Computed values

Task: estimate the revPBE+D3(BJ)+SOC result for PbSiCS (space group R3m).
Answer: V/N 21.2 Å^3/atom

Task: estimate the rVV10 result for ThTe2I2 (space group C2/m).
Answer: V/N 40.3 Å^3/atom
When it is measured, the volume is 39.44 Å³/atom (diffraction).